C2H7I3N2O2 (P21/c): calculated and measured properties

Volume
- calculated, r2SCAN+rVV10: 15.54 Å³/atom
- measured: 15.95 Å³/atom (100 K, diffraction)